Task: estimate the DFT (PBEsol) result for hexagonal SnFe<sub>3</sub> (-1.2% (0001) biaxial strain) (remark: without LO-TO splitting).
Answer: top zone-centre optical mode 288 cm⁻¹

Q: What does r2SCAN meta-GGA give for CdSiP<sub>2</sub> (cadmium silicon phosphide) (Pna2<sub>1</sub>)?
A: The calculated electronic band gap is 1.91 eV.
As measured, CdSiP2 (I-42d) has a band gap of 2.2 eV.

Q: What does DFT-LDA give for Bi<sub>2</sub>OS<sub>2</sub> (C2/m) (remark: doubtful: it includes the strain energy of another functional's geometry)?
A: The E<sub>form</sub> is -0.77 eV atom⁻¹.

Q: What does r2SCAN meta-GGA give for Ir2Al2Ge (P-3m1) (remark: without LO-TO splitting)?
A: The top zone-centre optical mode is 362 cm⁻¹.

Task: estimate the rVV10 result for SnZrSe<sub>2</sub>Te<sub>2</sub> (P2/m).
Answer: V/N 30.2 Å³/atom

Task: estimate the HSE06 hybrid DFT result for Bi<sub>2</sub>GeO<sub>5</sub> (Cmc2<sub>1</sub>) (+3% (001) biaxial strain).
Answer: calculated electronic band gap 3.84 eV
In experiments on Bi2GeO5 (orthorhombic, Cmc21), the optical gap is 3.35 eV (powder, nanostructure, from absorption edge near 370 nm, nanosheet microflowers, UV-vis diffuse reflectance).

Q: What does BLYP give for PdBaO<sub>3</sub> (P6<sub>3</sub>mc) (under uniaxial strain of +2.4% in the [11-20] direction, other dimensions fixed)?
A: The calculated direct band gap is 1.481 eV.

Q: What does DFT (PBEsol) give for W<sub>5</sub>AlTa<sub>4</sub> (P4/mmm) (-1% (001) biaxial strain)?
A: The calculated electronic band gap is 0.00 eV.

Q: What does OFR2 give for HgZnAu<sub>4</sub>Cd<sub>2</sub>Ba<sub>2</sub> (C222) (remark: doubtful)?
A: The near-Fermi-level density of states (DOS, window half-width ≈ 0.2 eV) is 0.475 states/eV per atom.

Q: What does r2SCAN+SOC give for Zn<sub>3</sub>PbTeSe<sub>2</sub>S (Pm)?
A: The E<sub>form</sub> is -0.63 eV atom⁻¹.

Q: What does DFT (PBEsol) give for Ru<sub>3</sub>ScB<sub>2</sub> (P6/mmm)?
A: The compression modulus is 252 GPa.

Q: What does r2SCAN+D3(BJ)-ATM give for TiCs<sub>2</sub>IBr<sub>4</sub>Cl (I4mm) (remark: doubtful)?
A: The effective mass of electrons is 2.46 m_0.

Q: What does DD-PBE0 give for ScGa<sub>4</sub>YN<sub>6</sub> (P3m1)?
A: The calculated direct band gap is 3.125 eV.

Task: estimate the DD-RSH-CAM result for GaVO<sub>4</sub> (gallium vanadate) (Cmcm).
Answer: calculated electronic band gap 6.42 eV

Task: estimate the optPBE-vdW result for Ag<sub>2</sub>CaSr (Fm-3m).
Answer: E<sub>form</sub> -0.35 eV atom⁻¹

Task: estimate the DFT (PBEsol) result for BaNiF<sub>6</sub> (barium hexafluoronickelate(IV)) (R-3m) (under uniaxial strain of +2% in the [1-100] direction, other dimensions fixed).
Answer: static dielectric constant 10.4

Q: What does DFT (PBEsol) give for B2 cobalt aluminide (Pm-3m)?
A: The V/N is 11.2 Å³/atom.

Task: estimate the r2SCAN meta-GGA result for LiNbO3-type zinc metagermanate (R3c) (strained +3.6% in shear between [1-100] and [11-20]).
Answer: average nearest-neighbor distance 1.886 Å, minimum first-shell coordination distance d<sub>min</sub> of Ge 1.855 Å and longest Ge bond length in the first coordination shell 1.981 Å

Task: estimate the SevenNet-l3i5 (machine-learned potential) result for Zr<sub>2</sub>Lu<sub>2</sub>Se<sub>7</sub> (Fd-3m).
Answer: E<sub>form</sub> -1.33 eV atom⁻¹

Task: estimate the HSE06+D3(BJ) result for TePBr (P3m1).
Answer: elastic tensor component C<sub>13</sub> 17.63 GPa, elastic tensor component C<sub>33</sub> 47.32 GPa, elastic tensor component C<sub>44</sub> 19.75 GPa and Hill-averaged Poisson ratio 0.225

Q: What does rVV10 give for WZrS<sub>2</sub>Te<sub>2</sub> (P3m1)?
A: The E<sub>form</sub> is -0.69 eV atom⁻¹.

Task: estimate the PET-MAD-S 1.6 (machine-learned potential) result for Ba<sub>2</sub>KO<sub>6</sub>At (R-3) (remark: without LO-TO splitting).
Answer: top zone-centre optical mode 649 cm⁻¹

Q: What does PET-MAD-S 1.6 (machine-learned potential) give for LiRbTeBr<sub>6</sub> (P312)?
A: The G<sub>VRH</sub> is 5.22 GPa, the Young's modulus (Voigt–Reuss–Hill average) is 13.59 GPa, the elastic tensor component C<sub>11</sub> is 22.85 GPa, the elastic tensor component C<sub>12</sub> is 9.15 GPa, the elastic tensor component C<sub>13</sub> is 7.84 GPa and the elastic tensor component C<sub>33</sub> is 12.79 GPa.

Task: estimate the PET-OMAD-S (machine-learned potential) result for AlCuMg (Imma).
Answer: lowest zone-centre optic mode frequency (negative when imaginary) 69.91 cm⁻¹

Task: estimate the MS2 result for Ga<sub>2</sub>Rh<sub>3</sub>Nb (P4/mmm).
Answer: near-Fermi-level density of states (DOS, window half-width ≈ 0.2 eV) 0.314 states/eV per atom

Q: What does HSE06 hybrid DFT give for SrOsRuO6 (P312) (remark: doubtful: the cells may be in different spin or electronic states, so their differences needn't come from the stated change; without LO-TO splitting)?
A: The top zone-centre optical mode is 716 cm⁻¹.

Task: estimate the HLE17 result for La3ScO (Pm-3m).
Answer: near-Fermi-level density of states (DOS, window half-width ≈ 0.4 eV) 2.176 states/eV per atom

Q: What does PET-OMat-S (machine-learned potential) give for GaNi<sub>3</sub>CuZr (R3m) (remark: doubtful: the cell and its end members may not have kept one structure)?
A: The ΔH<sub>mix</sub> relative to ZrNi<sub>4</sub>Ga (F-43m) and ZrCu<sub>4</sub>Ga (F-43m) is -11.81 meV/atom.

Q: What does DFT (PBEsol) give for Mg2Sc6NO (Fm-3m)?
A: The G<sub>VRH</sub> is 65.76 GPa, the Young's modulus (Voigt–Reuss–Hill average) is 159.6 GPa, the elastic tensor component C<sub>11</sub> is 159.9 GPa, the elastic tensor component C<sub>12</sub> is 59.13 GPa, the elastic tensor component C<sub>44</sub> is 78.59 GPa and the Hill-averaged Poisson ratio is 0.213.

Q: What does HSE06 hybrid DFT give for InGaAsSb (P-4m2)?
A: The V/N is 28.7 Å³/atom.

Q: What does DFT (PBEsol) give for Zn<sub>7</sub>HgS<sub>7</sub>Se (P3m1) (remark: doubtful: the gap is so narrow that the bands may be inverted)?
A: The hole effective mass (harmonic mean over directions) is 0.268 m_0.

Task: estimate the Hartree-Fock result for Pt<sub>2</sub>NaSe<sub>3</sub> (R-3m) (remark: doubtful: it relaxed to a cell whose proportions differ from the given one's by over 8%).
Answer: G<sub>VRH</sub> 11.06 GPa, Young's modulus (Voigt–Reuss–Hill average) 29.77 GPa, elastic tensor component C<sub>11</sub> 108.5 GPa, elastic tensor component C<sub>12</sub> 32.48 GPa and elastic tensor component C<sub>13</sub> 10.50 GPa